Computed values

* hexagonal In2Lu (P6/mmm): r2SCAN meta-GGA density of states within about 0.4 eV of the Fermi level 0.369 states/eV per atom
* rhombohedral IrMg3O6 (R-3), +1% biaxial strain in the (0001) plane: OFR2 density of states within about 0.4 eV of the Fermi level 0.623 states/eV per atom
* orthorhombic Al6CuRh5 (Cmmm): r2SCAN+rVV10 density of states within about 0.4 eV of the Fermi level 0.358 states/eV per atom
* Mo3VS2Se6 (Pm), -2.4% biaxial strain in the (001) plane: r2SCAN+D3(BJ) density of states within about 0.4 eV of the Fermi level 0.269 states/eV per atom, energy relative to the unstrained cell 16.55 meV/atom, mean in-plane stress, positive in tension -5.941 GPa
* triclinic CoFeSr6C8 (P-1): DFT (PBEsol) density of states within about 0.4 eV of the Fermi level 0.393 states/eV per atom, spin polarisation near the Fermi level -26.67 %, largest spin moment on one atom 1.033 μB
* HfTiAg10 (I4/mmm), +1% uniaxial strain along [001], other dimensions held: BEEF-vdW density of states within about 0.4 eV of the Fermi level 0.587 states/eV per atom
* monoclinic Pd2Cr (P21/m), +2.4% biaxial strain in the (001) plane, other dimensions held: DFT (PBEsol) density of states within about 0.4 eV of the Fermi level 1.161 states/eV per atom, largest spin moment on one atom 2.937 μB, mean in-plane stress, positive in tension 7.957 GPa
* Ru4IrNiAl6 (P4mm): MS-B86bl density of states within about 0.4 eV of the Fermi level 0.529 states/eV per atom
* orthorhombic Ir3Ru2NiBa3As6 (F222), +2.4% biaxial strain in the (100) plane, other dimensions held: HSE06 hybrid DFT density of states within about 0.4 eV of the Fermi level 0.448 states/eV per atom, energy relative to the unstrained cell 13.46 meV/atom, mean in-plane stress, positive in tension 3.863 GPa
* triclinic W3MoTe8 (P-1): BEEF-vdW density of states within about 0.4 eV of the Fermi level 0.286 states/eV per atom
* tetragonal PtNi3Ta8 (I4122): DFT (PBEsol) density of states within about 0.4 eV of the Fermi level 0.862 states/eV per atom, energy relative to the P422 order 2.547 meV/atom
* cubic IrTaGe (P-43m): HISS density of states within about 0.4 eV of the Fermi level 0.317 states/eV per atom
* trigonal WAlInSe6 (P-31c): mBEEF density of states within about 0.4 eV of the Fermi level 0.406 states/eV per atom
* hexagonal GaMo3C2 (P63/mmc): r2SCAN meta-GGA density of states within about 0.4 eV of the Fermi level 0.654 states/eV per atom
* orthorhombic Tl2IrPO8 (Cmmm): DFT (PBEsol) density of states within about 0.4 eV of the Fermi level 0.270 states/eV per atom, spin polarisation near the Fermi level 22.99 %, largest spin moment on one atom 0.633 μB
* monoclinic Ti6ZrC2N5 (Cm), -3% uniaxial strain along [010], other dimensions held: DFT (PBEsol) density of states within about 0.4 eV of the Fermi level 0.326 states/eV per atom, energy relative to the unstrained cell 19.38 meV/atom, uniaxial stress, positive in tension -22.18 GPa
* TaNb3N4 (Cm): DFT (PBEsol) density of states within about 0.4 eV of the Fermi level 0.209 states/eV per atom, energy relative to the Pmm2 order -0.274 meV/atom
* Sc3Hf2TiIr6 (Cmmm): BEEF-vdW density of states within about 0.4 eV of the Fermi level 0.664 states/eV per atom
* tetragonal In6ZrHf (P4/nmm): DFT (PBEsol) density of states within about 0.4 eV of the Fermi level 0.315 states/eV per atom
* monoclinic Cu4MgCaSr2Sb4 (C2/m): r2SCAN meta-GGA density of states within about 0.4 eV of the Fermi level 0.087 states/eV per atom
* monoclinic MoAl (C2/m): r2SCAN meta-GGA density of states within about 0.4 eV of the Fermi level 0.570 states/eV per atom
* orthorhombic V2TiHfGe2 (Cmcm): r2SCAN meta-GGA density of states within about 0.4 eV of the Fermi level 0.563 states/eV per atom, energy relative to the I4mm order 2.645 meV/atom
* orthorhombic MnLa2O4 (Fmmm): r2SCAN meta-GGA density of states within about 0.4 eV of the Fermi level 0.139 states/eV per atom, spin polarisation near the Fermi level 15.69 %, largest spin moment on one atom 4.205 μB
* L10 PtFe (P4/mmm), +0.8% biaxial strain in the (001) plane: DFT (PBEsol) (remark: not the ground state) density of states within about 0.4 eV of the Fermi level 1.167 states/eV per atom, largest spin moment on one atom 2.924 μB, energy relative to the unstrained cell 1.398 meV/atom, mean in-plane stress, positive in tension 2.540 GPa [experiment: PtFe (P4/mmm): ordered moment 2.8 μB (for Fe, by neutron diffraction, on a bulk sample)]
* orthorhombic niobium nitride (Cmcm), on the lattice of MoN: DFT (PBEsol) density of states within about 0.4 eV of the Fermi level 0.304 states/eV per atom
* triclinic Cd2Si2PAs3 (P1), P1 order with 58% unlike pairs: DFT (PBEsol) density of states within about 0.4 eV of the Fermi level 0.174 states/eV per atom, energy relative to the C2 order 96.14 meV/atom
* MnPd2Al4 (R-3m), spins alternating (0001) planes: DFT (PBEsol) density of states within about 0.4 eV of the Fermi level 0.538 states/eV per atom, largest spin moment on one atom 2.125 μB, energy relative to the ferromagnetic start 0.94 meV per Mn atom
* trigonal CrW2TiN4 (P3m1), -1.2% biaxial strain in the (0001) plane: optPBE-vdW density of states within about 0.4 eV of the Fermi level 0.524 states/eV per atom
* monoclinic Ti2WCr3C6 (C2/m), -4.5% uniaxial strain along [010]: DFT (PBEsol) density of states within about 0.4 eV of the Fermi level 0.642 states/eV per atom, spin polarisation near the Fermi level 24.48 %, largest spin moment on one atom 0.812 μB, energy relative to the unstrained cell 28.98 meV/atom, uniaxial stress, positive in tension -22.91 GPa
* NbMo2Pt2Ga6 (Cm): r2SCAN+SOC density of states within about 0.4 eV of the Fermi level 0.459 states/eV per atom
* La2CoIr3B4C2 (C222): BEEF-vdW density of states within about 0.4 eV of the Fermi level 0.570 states/eV per atom
* Ti2PtSiGe (I4/m): DFT (PBEsol) density of states within about 0.4 eV of the Fermi level 0.645 states/eV per atom, shear modulus (Hill average) 93.11 GPa, Young's modulus (Hill average) 236.9 GPa, highest zone-centre vibration of the computed cell 419.5 cm⁻¹, energy relative to the Pmc21 order 8.283 meV/atom, Poisson's ratio (Hill average) 0.272